CaF2-type Ga2Pt(110) surface, 6.3 Å thin film by GGA-PBEsol → calculated band-gap energy 0.00 eV [measured: bulk Ga2Pt (CaF2 type, Fm-3m): band gap 0 eV (a metal, no gap)]
ordered LuAl0.25Ga0.75O3 [R3] by GGA-PBE → calculated band-gap energy 3.25 eV
Al4C2Si [R-3m] by vdW-DF-cx → calculated band-gap energy 0.00 eV
KSbSe2(001) surface [P2/c], 12.5 Å thin film by HSE06@PBE → calculated band-gap energy 1.68 eV
OSn [Pmn21], 2D slab, 2 layers thick by DFT-LDA → calculated band-gap energy 1.97 eV [measured: OSn (P4/nmm): optical gap 4.2 eV (nanostructure, 1 layer, electron energy-loss onset)]
MgO2Sn(100) surface [P4/nmm], 4.7 Å thin film by PBE+D3 → calculated band-gap energy 0.00 eV
ordered ZnSe0.25S0.25Te0.5 [P-42m] by PBE+D4 → calculated band-gap energy 0.95 eV
GeN3NaSi [Cm] by GGA-PBE → calculated band-gap energy 2.91 eV
Sc3Al2N5 [I4/mmm], (110) surface, 8.7 Å film by GGA-PBE → calculated band-gap energy 0.92 eV
α-Al2O3 [R-3c], (0001) surface, 4.3 Å film by HSE06@PBE → calculated band-gap energy 5.06 eV [measured: bulk Al2O3 (R-3c): band gap 8.8 eV]
TiIrSi2, (100) film, about 8 Å thick (on the ordered crystal's own axes), with Pt for the outermost Ir by r²SCAN → calculated band-gap energy 0.00 eV
InGaNSb [P3m1] by r²SCAN → calculated band-gap energy 0.00 eV
SZr(110) surface [P4/nmm], 10.2 Å thin film by RPBE → calculated band-gap energy 0.00 eV [measured: bulk SZr (NaCl type, Fm-3m): band gap 0 eV (a metal, no gap)]
Co3Ru2Si5 [P4/mmm] by GGA-PBE → calculated band-gap energy 0.00 eV
AlGa2In3N6 [Cm] by PBE0@PBE → calculated band-gap energy 2.66 eV
BiSeTeTl(11-20) surface [R3m], 6.5 Å thin film by DFT-LDA → calculated band-gap energy 0.22 eV
hexagonal diamond Si [P63/mmc] by HSE06@PBE → calculated band-gap energy 0.96 eV [measured: band gap 1.2 eV (4-layer polytype, optical transmission)]
IK(110) surface [Pm-3m], 9.2 Å thin film by r²SCAN → calculated band-gap energy 3.69 eV [measured: bulk IK (rocksalt, Fm-3m): band gap 6.2 eV]
Al2As2InP [I-4m2] by HSE06@PBE → calculated band-gap energy 2.02 eV
cubic F2Pb(111) surface, 3.5 Å thin film by rSCAN → calculated band-gap energy 3.94 eV [measured: bulk F2Pb (cubic, Fm-3m): band gap 5.0 eV]
BiSbSe2Te, 2D slab by HSE → calculated band-gap energy 0.98 eV
K3P(0001) surface [P63/mmc], 5.1 Å thin film by GGA-PBE → calculated band-gap energy 0.25 eV
AuCuSn2 [P-6m2], (11-20) surface, 6.5 Å film by GGA-PBE → calculated band-gap energy 0.00 eV
AlCoCuW(110) surface [P4mm], 3.9 Å thin film by r²SCAN+rVV10 → calculated band-gap energy 0.00 eV